Calculated properties

Calculations on Mn2 N1 O1 in Cm with r²SCAN+rVV10 yield a calculated band gap of 0.0 eV.
When RbBr (Fm-3m) is measured, the volume is 40.65 Å³/atom (diffraction). Calculations on CsCl-type rubidium bromide in Pm-3m with r²SCAN+rVV10 yield a volume of 34 Å³ per atom.
Calculations on RuIr2B2 in P63/mmc with r²SCAN yield a volume of 11 Å³ per atom.
With PBE, we obtain for Ir1 La2 Si2 in Cc a density of 7.88 g/cm³, an energy above competing phases of 77 meV/atom, a cohesive energy of 5.80 eV/atom and a states at Fermi level of 0.70 per eV per atom.